Calculated properties

CsRbO [R3m, no. 160] was studied in DFT-r2SCAN, where its magnetization M equals 0.00 μB per atom.

TiB [I4₁/amd, no. 141] was studied in DFT-r2SCAN, where its shear modulus equals 201 GPa and its elastic modulus equals 461 GPa. In experiments on TiB (phase not stated), the Young's modulus is 371 GPa (reinforcing phase in titanium alloy).

Within r²SCAN+U, MnAuF₆ [I4/mmm, no. 139] is found to have a magnetization M of 0.00 μB per atom.

CoWOF₆ [Imm2, no. 44] was studied in DFT-PBE, where its maximum magnetic moment on an individual atom equals 2.49 μB, its magnetic polarization J equals 0.00 T and its FM stabilisation energy against the most favourable competing order equals -29 meV per magnetic atom.

Cs₂TeF₆ [Fm-3m, no. 225] was studied in DFT-r2SCAN, where its shear modulus equals 5 GPa and its elastic modulus equals 14 GPa.

Within r²SCAN+rVV10, Li₂PbF₆ [R-3, no. 148] is found to have a B_0 of 30 GPa.

Within DFT-r2SCAN, CaNi₅Si₃ [P4/mmm, no. 123] is found to have an atomic volume of 13.0 A^3/atom.

Within r²SCAN+U, LiVMoCl₆ [P312, no. 149] is found to have a density of 2.94 g cm⁻³ and a decomposition energy (negative if stable) of 42 meV atom⁻¹.

Within r²SCANh, Mg2RuH4 [Cmcm] is found to have a magnetization M of 0.00 μB per atom.

NbSe₂ICl [P-1, no. 2] was studied in DFT-HSE06, where its calculated band-gap energy equals 1.79 eV.

Within a fit to the RPA's screening (on r²SCAN's bands), NaLiTe [P-62m, no. 189] is found to have a screening parameter μ of 1.10 Å⁻¹.

KMg₂WO₅F [Immm, no. 71] was studied in a learned potential, on a structure that the potential relaxed and DFT didn't, where its MLIP-relaxed volume (no DFT relaxation) equals 13.05 A^3/atom, its MLIP formation energy (MLIP-relaxed structure, no DFT relaxation) equals -2.747 eV atom⁻¹ and its MLP-predicted formation energy with respect to competing phases for a structure relaxed by the MLP only, without DFT equals 81 meV atom⁻¹.

NiHfS₂ [P3m1, no. 156] (nonmagnetic calculation) was studied in DFT-r2SCAN, where its B_0 equals 124 GPa.

PbSeO3 [Ama2] was studied in DFT-PBE, where its density equals 6.57 g cm⁻³, its decomposition energy (negative if stable) equals 22 meV atom⁻¹ and its E_coh equals 4.00 eV atom⁻¹. Measurements on PbSeO3 (molybdomenite, P21/m) find a density of 7.07 g/cm³ (synthetic).

Within DFT-HSE06, NbOBr₂ [C2, no. 5] is found to have a calculated band-gap energy of 1.78 eV.

wurtzite-stannite Cu₂CdSiS₄ was studied in DFT-r2SCAN, where its atomic volume equals 19.1 A^3/atom. Experiment gives it a volume of 19.24 Å³/atom (diffraction).

BiU₂N₂ [I4/mmm, no. 139] was studied in DFT-PBE, where its magnetization M equals 0.61 μB per atom.

Within DFT-r2SCAN, LiZnAs [P6₃mc, no. 186] is found to have an atomic volume of 17.0 A^3/atom.

Within r²SCAN+U+rVV10, NaVI₃ [R3c, no. 161] is found to have a magnetization M of 0.60 μB per atom.

CoAlCrO₄ [Imma, no. 74] was studied in r²SCAN+U, where its atomic volume equals 9.9 A^3/atom.

Within DFT-PBE, Cs₆PdPt₂ [Immm, no. 71] is found to have a density of 4.96 g cm⁻³ and an E_coh of 2.13 eV atom⁻¹.

Within DFT-r2SCAN, FeCoPt [I4mm] is found to have a magnetization M of 1.81 μB per atom.

Within DFT-PBE, ZrNi₃ [Pm-3m, no. 221] is found to have a density of 8.40 g cm⁻³, a decomposition energy (negative if stable) of 43 meV atom⁻¹, an E_coh of 5.55 eV atom⁻¹ and a D(E_F) of 0.42 per eV per atom. When ZrNi3 (P63/mmc) is measured, the density is 8.3 g/cm³.

MgSiSe₃ [I-42d, no. 122] was studied in r²SCAN+rVV10, where its calculated smallest valence-to-conduction band separation at the same k-point equals 3.02 eV.